DFT results

Q: What does MS0 give for InS (Pm-3m)?
A: The volume is 20.6 Å³/atom.
In experiments on InS (Pnnm), the volume is 23.29 Å³/atom (diffraction).

Q: What does MACE-MPA-0 (machine-learned potential) give for Cr5Fe3 intermetallic (Cmmm, no. 65)?
A: The volume is 11.6 Å³/atom.

Task: estimate the MS-B86bl result for VMn3 (Pm-3m).
Answer: volume 11.2 Å³/atom

Q: What does rev-vdW-DF2 give for PdO2F5 (P1, no. 1) (at p = 0.5 GPa)?
A: The volume is 12.4 Å³/atom.

Q: What does r²SCAN give for RbAlSe2O8 (P-3m1)?
A: The volume is 15.9 Å³/atom.

Q: What does r²SCAN give for the tantalum titanium carbide TaTiC (R3m, no. 160)?
A: The volume is 13.5 Å³/atom.

Q: What does HSE give for V2LiNaSe3S (C2/m, no. 12)?
A: The volume is 16.9 Å³/atom.

Task: estimate the r2SCAN+D3(BJ) result for C7H12Cl6N6O6 (C2, no. 5) (at p = 2 GPa).
Answer: volume 10.7 Å³/atom
In the lab, C7H12Cl6N6O6 (C2) at ambient pressure shows a volume of 12.30 Å³/atom (295 K, diffraction).

Q: What does rVV10 give for C4H12Br6O4Ta2 (P-1, no. 2) (-1.5% isotropic strain within the (001) plane)?
A: The volume is 14.3 Å³/atom.
In experiments on unstrained C4H12Br6O4Ta2 (P-1), the volume is 14.38 Å³/atom (100 K, diffraction).

Q: What does rSCAN give for CsCl-type TiRh?
A: The volume is 14.8 Å³/atom.
Measurements on TiRh (P4/mmm) find a volume of 14.60 Å³/atom (diffraction).

Q: What does PET-OMAD-S (machine-learned potential) give for B3P2As (P3m1, no. 156)?
A: The volume is 12.2 Å³/atom.

Q: What does HSE give for TiCoPtCu (Pmmm) (at 6 GPa)?
A: The volume is 12.5 Å³/atom.

Task: estimate the rSCAN result for the magnesium aluminum sulfide Mg3Al2S6 (R3, no. 146).
Answer: volume 22.9 Å³/atom

Task: estimate the HSE result for Al4In3P4As3 (R3m, no. 160) (at p = 1.5 GPa).
Answer: volume 23.2 Å³/atom

Q: What does MACE-MPA-0 (machine-learned potential) give for the barium yttrium carbide Ba5YC6 (C2/m, no. 12) (at p = 1 GPa)?
A: The volume is 24.0 Å³/atom.

Q: What does HSE give for gamma-Ni2SiO4 (at p = 20 GPa)?
A: The volume is 8.6 Å³/atom.
In experiments on Ni2SiO4 (Fd-3m) at ambient pressure, the volume is 9.30 Å³/atom (293 K, diffraction).

Q: What does HSE give for PtZn intermetallic (Pmmn, no. 59)?
A: The volume is 14.7 Å³/atom.
Measurements on PtZn (P4/mmm) find a volume of 14.40 Å³/atom (diffraction).

Q: What does GGA-PBEsol give for the cesium indium molybdenum oxide CsInMo2O8 (P-3m1, no. 164) (ε_[11-20] = -2.4%, uniaxial)?
A: The volume is 19.9 Å³/atom.

Task: estimate the HSE result for Pt2CuGa intermetallic (P4/mmm, no. 123).
Answer: volume 14.0 Å³/atom

Task: estimate the PET-MAD-S 1.6 (machine-learned potential) result for A15 Nb3Ge (Pm-3n, no. 223) (-1% isotropic strain within the (111) plane).
Answer: volume 17.0 Å³/atom
Experimentally, unstrained Nb3Ge (Pm-3n) has a volume of 17.25 Å³/atom (diffraction).

Q: What does GGA-PBEsol give for Y6Sb5S (C2/m, no. 12)?
A: The volume is 27.1 Å³/atom.

Q: What does MN15 give for the strontium tin sulfide Sr3SnS4 (Pm-3m, no. 221)?
A: The volume is 26.9 Å³/atom.

Q: What does vdW-DF-C09 give for ordered Ba3Mg0.5Hg0.5 (I4/mmm, no. 139)?
A: The volume is 41.5 Å³/atom.

Task: estimate the rev-vdW-DF2 result for Sb4O3 (R-3m).
Answer: volume 19.7 Å³/atom